TiS2 in I-42d, (110) surface, 7.6 Å film
functional: DFT-PBEsol
ionization energy: 6.61 eV

tetragonal Bi2O2Te(100) in #139, 7.9 Å thick film
functional: DFT-PBE
ionization energy: 4.06 eV

trigonal Bi2Mg2Ca(11-20) in #164, 9.6 Å thick film
functional: DFT-r2SCAN
ionization energy: 4.32 eV

3C-SiC in F-43m, (110) surface, 10.8 Å film, hydrogen-capped
functional: DFT-PBE
ionization energy: 5.08 eV

PbSn3S2Se2, 2D sheet
functional: DFT-PBEsol
remark: doubtful
ionization energy: 4.17 eV

BP, (110) film, about 10 Å thick, with As for the outermost P
functional: HSE06@PBE
ionization energy: 5.63 eV

Pb3SSeTe in Imm2, (010) surface, 9.5 Å film
functional: DFT-PBE
ionization energy: 4.57 eV

orthorhombic GeSiO4(110) in #20, 15.0 Å thick film
functional: DFT-PBE
ionization energy: 8.40 eV

rhombohedral BiSnSbTe4 in #160, 2D sheet, layer count 2
functional: rev-vdW-DF2
remark: doubtful
ionization energy: 5.03 eV

1T-HfS2, 2D sheet, 1L
functional: LAK
ionization energy: 6.82 eV

cubic GaSb(110), 8.6 Å thick film
functional: HSE06@PBE
ionization energy: 4.77 eV
lab value: ionisation energy = 4.91 eV ((110) face)

InAlPAs in Cc, (010) surface, 8.2 Å film
functional: DFT-PBEsol
ionization energy: 5.36 eV

LiAlO2 in P41212, (001) surface, 7.9 Å film
functional: HSE06@PBE
ionization energy: 7.63 eV

CaAl2Si2-type Cd2BaAs2(10-11), 13.9 Å thick film
functional: DFT (LDA)
ionization energy: 4.42 eV

monoclinic TaYO4(010) in #13, 5.4 Å thick film
functional: DFT (LDA)
ionization energy: 7.95 eV

alpha-quartz GeO2(0001), 13.4 Å thick film
functional: DFT-r2SCAN
ionization energy: 8.82 eV

Ga2AlIn3S3Se3, 2D sheet
functional: DFT-PBEsol
remark: doubtful
ionization energy: 5.59 eV

chalcopyrite CuInSe2 in I-42d, (110) surface, 4.1 Å film
functional: DFT-PBEsol
ionization energy: 5.32 eV
lab value: CuInSe2 (I-42d): ionisation energy = 5.65 eV (single crystal, (011) face, photoelectron spectroscopy)

tetragonal Pb2SSe(110) in #123, 12.0 Å thick film
functional: HSE06@PBE
ionization energy: 4.63 eV

CuPt-ordered GaAlAs2 in R3m, (11-20) surface, 12.1 Å film
functional: DFT-PBEsol
ionization energy: 5.16 eV

4H-SnS2, 2D sheet, layer count 5
functional: PBE+D3(BJ)
remark: doubtful
ionization energy: 6.57 eV
lab value: SnS2 (P-3m1): ionisation energy = 6.54 eV

rhombohedral GeBiSbTe4 in #160, 2D sheet, 1L
functional: rev-vdW-DF2
remark: doubtful
ionization energy: 5.37 eV

rock salt YN(001), 4.9 Å thick film
functional: DFT-PBEsol
ionization energy: 2.95 eV

Mo2SSe3 in Cm, sheet, 3 layers
functional: optB88-vdW
remark: doubtful
ionization energy: 4.69 eV

FeAsS in P21/c, (010) surface, 11.2 Å film
functional: DFT (LDA)
remark: doubtful
ionization energy: 5.02 eV

tetragonal BiKS2(110) in #123, 11.8 Å thick film
functional: HSE03
remark: doubtful: the step to a band edge, which was taken from another method's bands, may not hold here
ionization energy: 4.46 eV

monoclinic LuYLa2O6(010) in #8, 3.8 Å thick film
functional: DFT-PBE
ionization energy: 4.51 eV

NaO3Cl in P21/m, (001) surface, 18.7 Å film
functional: vdW-DF-C09
ionization energy: 6.61 eV

anatase (TiO2), (110) facet, 6.7 Å thick film
functional: DFT (LDA)
ionization energy: 6.75 eV
lab value: TiO2 (anatase, I41/amd): ionisation energy = 7.3 eV (valence band maximum relative to vacuum)

Cd2ZnTe3 in P3m1, (11-20) surface, 4.6 Å film
functional: DFT-PBE
ionization energy: 5.43 eV

SnO2, (110) film, about 7 Å thick
functional: TPSS
ionization energy: 6.81 eV

rhombohedral ZnMgTe2(11-20) in #160, 6.6 Å thick film
functional: PW91
ionization energy: 5.46 eV